First-principles data

BFe2 [I4/mcm, No. 140], pressurized to 4.5 GPa by PBEsol+SOC → density of electronic states g(E) within roughly 0.2 eV on either side of the Fermi level 0.863 states/eV per atom, maximum local spin moment 1.596 Bohr magnetons, largest orbital moment magnitude on any atom 0.035 Bohr magnetons; vs experiment: BFe2 (tetragonal CuAl2-type, I4/mcm) at ambient pressure: ordered moment 1.9 μB (for Fe)
In3Al3N5Sb [P3m1] by DFT (r2SCAN) → mean atomic volume 15.4 Å^3/atom
TaPd4 [I4/m], on the lattice of TaNi4 by DFT-PBEsol → density of electronic states g(E) within roughly 0.2 eV on either side of the Fermi level 0.593 states/eV per atom
C16H10ZnN4O2 [P-1], at 3 GPa by HSE06+D3(BJ) → mean atomic volume 8.6 Å^3/atom
Ba2CaSb2 [P-3m1, No. 164] by DFT (r2SCAN) → ΔHf -1.17 eV per atom
YZr2Rh4Zn [R-3m] by DFT (r2SCAN) → mass per unit volume 9.062 g/cm3, mean nearest-neighbor separation 2.714 Å, unit-cell parameter a 4.560 Å, unit cell dimension c 22.84 Å, average distance from the Y site to its 8 nearest neighbors 2.844 Å
AuCo2In3Ni4 [Pm, No. 6], (001) plane strained biaxially by +1.5% by DFT (LDA) → total magnetic moment per atom 0.35 Bohr magnetons per atom
C8H6Se2 [P21/c, No. 14] by r²SCAN+D3(BJ) (remark: without LO-TO splitting) → ω_max(Γ) 3238 cm^-1